First-principles data

With r2SCAN, we obtain for Sb8Se3Te (space group P3m1) (-3.6% biaxial strain in the (0001) plane, other dimensions held) an avg. NN distance r_NN of 2.863 Å, a shortest bond length from Te to its first coordination sphere of 2.991 Å and a maximum distance from Te to its first-shell neighbors of 3.487 Å.

With PBEsol, we obtain for ordered ScTa0.5Nb0.5O4 (space group Pnc2, #30) (remark: doubtful) a directionally averaged hole effective mass (harmonic mean) of 1.967 mₑ.

With PBEsol, we obtain for NbZrN2 (space group Imma, #74) (uniaxial strain ε = +1% along [100]) a density of states within about 0.4 eV of the Fermi energy of 0.385 states/eV per atom, an elastic strain energy of 1.192 meV/atom and a uniaxial stress σ (positive in tension) of 3.587 GPa.

Calculations on ordered Mg0.5Zn0.25Cd0.25O (space group P-4m2, #115) (ε = +2% along [110], all other strain components zero) with PBE+D3 (remark: doubtful) yield a directionally averaged hole effective mass (harmonic mean) of 0.681 mₑ.

Calculations on ordered Mg0.2Zn0.8S0.8Se0.2 (space group R3m, #160) with PBE yield a mean atomic volume of 21.4 A^3/atom.

Calculations on ordered In0.25Ga0.5Al0.25As (space group Cm, #8) with LAK yield a theoretical lowest direct bandgap of 1.426 eV.

With PBE, we obtain for Cd3BaS4 (space group Pm-3m, #221) a mean atomic volume of 24.7 A^3/atom.

Calculations on copper indium phosphorus selenide (space group P-31c, #163) ((0001) biaxial strain, ε = -0.75%) with PBE+D3(BJ) yield a perpendicular strain ε_⊥ along the (0001) normal of 0.574 %.

Calculations on PdCoFe2 (space group P4/mmm, #123) with PBEsol yield an a-axis length of 2.692 Å, a c lattice constant of 6.663 Å, a D_calc of 9.525 g cm⁻³, an avg. NN distance r_NN of 2.476 Å, a shortest bond length from Fe to its first coordination sphere of 2.419 Å and a maximum distance from Fe to its first-shell neighbors of 2.984 Å.

Calculations on Pb2BaS3 (space group P-3m1, #164) with WC (remark: doubtful) yield a directionally averaged hole effective mass (harmonic mean) of 0.289 mₑ.

With MACE-MPA-0 (machine-learned potential), we obtain for TiWSi4 (space group Amm2) (remark: doubtful: it relaxed to a cell whose proportions differ from the given one's by over 8%) a mean atomic volume of 13.8 A^3/atom.

In experiments on ScNbO4 (P2/c), the optical gap is 4.8 eV (from a fit with excitons, not a Tauc plot, at room temperature, by diffuse reflectance, on a powder). Calculations on scandium orthoniobate (space group P-4m2, #115) (lattice fixed to that of YNbO4) with PBEsol yield a theoretical E_g of 1.90 eV.

Calculations on strontium molybdenum trioxide (space group Pm-3m, #221) (at p = 20 GPa) with PBE+SOC yield a density of states within about 0.2 eV of the Fermi energy of 0.329 states/eV per atom.

As measured, SnS (Pnma) has a bulk modulus of 36.6 GPa (synchrotron powder XRD under pressure). Calculations on rocksalt stannous sulfide (space group Fm-3m, #225) (lattice fixed to that of SnSe) with vdW-DF-cx yield a bulk modulus B_0 of 36 GPa.

With r2SCAN, we obtain for ordered Zr0.75Hf0.25O2 (space group Pmmm, #47) an enthalpy of formation of -3.77 eV atom⁻¹.

With LDA (VWN), we obtain for TiSr2N2F2 (space group I4/mmm, #139) (at p = 10 GPa) a theoretical E_g of 0.26 eV.